Simulation summary

When GeZrO<sub>3</sub> [Pm-3m, No. 221] is calculated with HSE, the theoretical smallest direct gap is 2.847 eV and the median energy of the optical transitions is 6.130 eV.

When BaSi2 [P4332] (-1.2% biaxial strain in the (001) plane) is calculated with r²SCAN (remark: doubtful: the gap is so narrow that the bands may be crossed or inverted), the theoretical smallest direct gap is 0.163 eV. As measured, BaSi2 (Pnma) has a smallest direct gap of 1.39 eV (film, 500 nm, 295 K, direct absorption edge from photocurrent spectrum).

When Ga6AlPSb6 [Imm2] is calculated with HSE, the theoretical smallest direct gap is 0.935 eV and the hole mass (harmonic mean over directions) is 0.202 m_e.

We ran HLE16 on HRhS<sub>2</sub> [Pmn2<sub>1</sub>, No. 31] (biaxially strained by -0.8% in the (010) plane) and found that its theoretical smallest direct gap is 0.481 eV.

When S [P3<sub>2</sub>21, No. 154] (biaxially strained by +3% in the (11-20) plane) is calculated with DFT-LDA (remark: doubtful: it relaxed to a cell whose proportions differ from the given one's by over 8%), the theoretical smallest direct gap is 1.446 eV.

We ran HSE on TlAgRb<sub>2</sub>F<sub>6</sub> [C2/m, No. 12] and found that its theoretical smallest direct gap is 2.690 eV.

We ran TASK on In<sub>2</sub>SrO<sub>4</sub> [R-3m, No. 166] (cell parameters taken from SrBi<sub>2</sub>O<sub>4</sub>) and found that its theoretical smallest direct gap is 1.842 eV. When unstrained In2SrO4 (orthorhombic, Pnma) is measured, the band gap is 3.67 eV (powder, diffuse reflectance).

When PbH<sub>3</sub>Br [Cmc2<sub>1</sub>, No. 36] is calculated with rVV10, the theoretical smallest direct gap is 2.642 eV.

We ran HSE on ordered CuIn<sub>0.5</sub>Ga<sub>0.5</sub>S<sub>2</sub> [I-42m, No. 121] (under 3 GPa) and found that its theoretical smallest direct gap is 1.622 eV and its hole mass (harmonic mean over directions) is 0.434 m_e.

We ran HSE06+D3(BJ) on C<sub>8</sub>H<sub>10</sub>Sb<sub>2</sub> [P2<sub>1</sub>/c, No. 14] and found that its theoretical smallest direct gap is 0.387 eV and its hole mass (harmonic mean over directions) is 0.755 m_e.

We ran HSE on Ga<sub>2</sub>Al<sub>2</sub>BaO<sub>7</sub> [P6<sub>3</sub>/m, No. 176] (under 6 GPa) and found that its theoretical smallest direct gap is 6.093 eV and its hole mass (harmonic mean over directions) is 2.103 m_e.

When BiAg<sub>2</sub>SbO<sub>4</sub> [C2, No. 5] is calculated with r2SCAN+D3(BJ), the theoretical smallest direct gap is 1.349 eV.

When As<sub>2</sub>S<sub>3</sub> [P-1, No. 2] (biaxially strained by +1% in the (001) plane) is calculated with r2SCAN+D3(BJ), the theoretical smallest direct gap is 2.333 eV. As measured, unstrained As2S3 (phase not stated) has a smallest direct gap of 2.9 eV (single crystal, optical absorption and reflectivity).

We ran HISS on ordered ZnS<sub>0.5</sub>Se<sub>0.25</sub>Te<sub>0.25</sub> [Pm, No. 6] (biaxially strained by -1.6% in the (001) plane) and found that its theoretical smallest direct gap is 1.990 eV.

We ran DD-PBE0 on Nb<sub>2</sub>Ca<sub>2</sub>O<sub>7</sub> [C2/m, No. 12] and found that its theoretical smallest direct gap is 6.939 eV.

We ran SCAN on Cu<sub>2</sub>SiSe<sub>3</sub> [Cmc2<sub>1</sub>, No. 36] and found that its theoretical smallest direct gap is 0.930 eV.